First-principles data

| crystal | space group | system | theory | remark | result | lab value |
|---|---|---|---|---|---|---|
| rhombohedral WIn6O12 | #148 | - | PBEsol | - | a 9.512 Å; lattice constant c 8.940 Å; theoretical density 7.572 g/cm^3; average nearest-neighbor distance 2.021 Å; shortest W–neighbor distance in the first coordination shell 1.929 Å; longest W bond length in the first coordination shell 1.929 Å | a = 9.472, c = 8.939 Å (diffraction) |
| hexagonal AlTi | #187 | at 4 gigapascals | AM05 | - | D(E) averaged from about 0.2 eV below to about 0.2 eV above E_F 1.201 states/eV per atom; average v_F 3.046 10⁵ m/s | - |
| monoclinic NiCaF5 | #15 | - | PBE+U | - | formation enthalpy -2.93 eV/atom | - |
| Na2BiSbO6 | R3 | -1% biaxial strain in the (0001) plane | r²SCAN | - | relative change in the (0001) interplanar spacing 0.635 % | - |
| tetragonal FeAlNi2 | #123 | ε_[001] = +1.5%, uniaxial | PBE | - | atomic volume 11.8 Å³/atom | - |
| TiHf2Se6 | - | atomically thin sheet, uniaxial strain ε_yy = +1%, y in-plane and ⊥ shortest lattice vector | PBEsol | - | WF 5.26 eV | - |
| rhombohedral ordered Ge0.25Si0.75 | #160 | -1.5% (0001) biaxial strain | LDA | - | lowest q = 0 optical phonon frequency ν_opt (minus sign if imaginary) 94.36 cm-1 | - |
| rhombohedral PbSi4C3Ge2 | #160 | - | PET-OMat-S (machine-learned potential) | doubtful: it includes the strain energy of another functional's geometry | formation enthalpy 0.15 eV/atom | - |
| orthorhombic Ti2MoZrO8 | #21 | - | PET-OMat-S (machine-learned potential) | - | atomic volume 12.9 Å³/atom | - |
| GeSi5N8 | I-4 | -2% biaxial strain in the (110) plane | GFN1-xTB (tight binding) | doubtful | hole effective mass (harmonic mean over directions) 2.466 mₑ | - |
| monoclinic NbTaO5 | #10 | - | r²SCAN | - | a 6.219 Å; b lattice parameter 3.788 Å; lattice constant c 7.341 Å; theoretical density 6.796 g/cm^3; average nearest-neighbor distance 1.952 Å; lattice parameter β (conventional cell) 90.42 deg | - |
| cubic NiS | #225 | -1% (001) biaxial strain | revPBE | - | atomic volume 13.2 Å³/atom | unstrained NiS (R3m): volume 13.96 Å³/atom (diffraction) |
| cubic ordered Sn0.375Si0.125Ge0.5 | #215 | -1.2% (001) biaxial strain | GFN1-xTB (tight binding) | - | atomic volume 26.4 Å³/atom | - |
| monoclinic NiPdGe2 | #11 | ε_[010] = -1.5%, uniaxial | LDA | - | atomic volume 14.2 Å³/atom | - |
| β-GaNi | - | - | revTPSS | - | calculated band gap E_g 0.00 eV | - |
| GeBiSbTe4 | - | sheet | PBE | doubtful | electron affinity 4.90 eV | - |
| orthorhombic Bi2PbPt4Sb | #25 | -1.5% (001) biaxial strain | PBE | - | longest Pb bond length in the first coordination shell 2.928 Å; relative change in the (001) interplanar spacing 1.848 % | - |
| hexagonal AlGaCu2O4 | #187 | - | MACE-MPA-0 (machine-learned potential) | - | atomic volume 10.9 Å³/atom | - |
| spinel Cr2MgO4 | - | - | PBE+U | not the ground state | highest spin magnetic moment among all atomic sites 2.765 μ_B | ordered moment 2.63 μB (for Cr, 4.2 K) |
| Tl4Ga4S3Se5 | P3m1 | - | r²SCAN+D3(BJ) | doubtful: it includes the strain energy of another functional's geometry | formation enthalpy -0.43 eV/atom | - |
| beta-Zr | - | - | r²SCAN | - | atomic volume 23.0 Å³/atom | volume 23.72 Å³/atom (diffraction) |
| rhombohedral PbLi8O6 | #148 | ε_[0001] = +0.8%, uniaxial | r²SCAN | doubtful | hole effective mass (harmonic mean over directions) 1.576 mₑ | - |
| Sc3Si2N3O4 | I-4m2 | - | TPSS | - | calculated band gap E_g 1.49 eV | - |
| tetragonal Hg2Pt | #123 | ε_[110] = +3%, uniaxial | PBEsol | - | lowest q = 0 optical phonon frequency ν_opt (minus sign if imaginary) 49.35 cm-1 | - |